DFT results

[r²SCAN+U] Cu1 F6 Mn2 in P-1, triclinic: cell volume per atom = 12 Å³ per atom
[r²SCAN+U] Cs4Ni3O7 in C2: cell volume per atom = 20 Å³ per atom
[r²SCAN+rVV10] Sn3Ge2Br8 in P3m1: cell volume per atom = 33 Å³ per atom
[r²SCAN+U] VB3O6 in P21/m: cell volume per atom = 11 Å³ per atom
[DFT (r2SCAN)] Chevrel phase CaMo6S8: cell volume per atom = 19 Å³ per atom
[DFT (r2SCAN)] Hf1 Hg1 Se2 in R-3m, rhombohedral: cell volume per atom = 28 Å³ per atom
[r²SCAN0] cesium beryllium phosphate in Pnma, orthorhombic: cell volume per atom = 14 Å³ per atom; vs experiment: volume 14.15 Å³/atom (diffraction)
[optB86b-vdW] boron trifluoride in P3121, trigonal: cell volume per atom = 13 Å³ per atom; vs experiment: BF3 (P-1): volume 14.54 Å³/atom (diffraction)
[DFT (r2SCAN)] Cr3ReB2 in Pmc21: cell volume per atom = 10 Å³ per atom
[r²SCAN+rVV10] Cs3 Ni1 O4 in Imm2, orthorhombic: cell volume per atom = 23 Å³ per atom
[DFT (r2SCAN)] potassium hexafluorovanadate(V) in P-31c, trigonal: cell volume per atom = 16 Å³ per atom
[DFT (r2SCAN)] LiMn2P2 in I4/mmm: cell volume per atom = 16 Å³ per atom